When BeGeN2 (Pmc21) is measured, the band gap is 4.9 eV (powder, diffuse reflectance).
Q: What does HISS+SOC give for BeGeN$_2$ in Pna2$_1$?
A: The calculated smallest direct gap is 6.048 eV.

Task: estimate the hybrid DFT (HSE06) result for a (010)-oriented AuGaS$_2$ surface in Cc (slab thickness = 8.4 Å).
Answer: calculated smallest direct gap 2.837 eV

Q: What does HSE12s give for a thin (100)-oriented layer of Rb$_2$PBr$_5$ (~12 Å thick, indexed on the ordered crystal's axes, outermost Br replaced by Cl)?
A: The calculated smallest direct gap is 3.125 eV.

Q: What does HISS give for a (010)-oriented BaCuSbSe$_3$ surface in P2$_1$/m (slab thickness = 8.2 Å)?
A: The calculated smallest direct gap is 2.063 eV.

Task: estimate the HSE12s result for a (11$\bar{2}$0)-oriented Li$_2$SrSe$_2$ surface in P$\bar{3}$m1 (slab thickness = 8.6 Å).
Answer: calculated smallest direct gap 3.528 eV

Task: estimate the HISS result for the (110) surface of Ag2In2GeO6 in C2/m (9.4 Å film).
Answer: calculated smallest direct gap 2.827 eV

Task: estimate the hybrid DFT (HSE06) result for the (11-20) surface of MgHgI2 in R-3m (6.1 Å film).
Answer: calculated smallest direct gap 3.932 eV

Task: estimate the N12-SX result for the (100) surface of Al3BP3As in Pmm2 (9.2 Å film).
Answer: calculated smallest direct gap 1.428 eV

Q: What does hybrid DFT (HSE06) give for RbNaTlBi in R3m?
A: The calculated smallest direct gap is 1.063 eV.

Task: estimate the hybrid DFT (HSE06) result for a (100)-oriented CsO$_2$Cl surface in Cmcm (slab thickness = 6.5 Å).
Answer: calculated smallest direct gap 4.450 eV

Q: What does DFT (r2SCAN) give for a (11$\bar{2}$0)-oriented Pb$_2$SnSeTe$_2$ surface in P3m1 (slab thickness = 4.4 Å)?
A: The calculated smallest direct gap is 1.567 eV.

Experiment gives bulk Pb5S2I6 (C2/m) an optical gap of 2.0 eV (single crystal, 298 K, approximate value, reflectance).
Q: What does HSE12s give for a two-dimensional (2D) nanosheet of Pb$_5$S$_2$I$_6$ in C2/m (number of layers: 2)?
A: The calculated smallest direct gap is 2.643 eV and the hole mass (harmonic mean over directions) is 0.812 m_e.

Q: What does HISS give for a (100)-oriented MgBeSn$_2$As$_4$ surface in I$\bar{4}$ (slab thickness = 8.7 Å)?
A: The calculated smallest direct gap is 1.426 eV.

Measurements on BiSeBr (Pnma) find a smallest direct gap of 1.54 eV (film, room-temperature photoluminescence peak).
Q: What does HSE06+D3 give for a two-dimensional (2D) nanosheet of bismuth selenobromide in P6$_3$mc (1-layer)?
A: The calculated smallest direct gap is 2.620 eV.

Task: estimate the MGGAC result for a (11$\bar{2}$0)-oriented BaPtTe surface in P6$_3$/mmc (slab thickness = 9.2 Å).
Answer: calculated smallest direct gap 0.206 eV

Task: estimate the HISS+SOC result for Cs$_2$PbCl$_2$Br$_2$ in I4/mmm.
Answer: calculated smallest direct gap 2.652 eV and hole mass (harmonic mean over directions) 0.362 m_e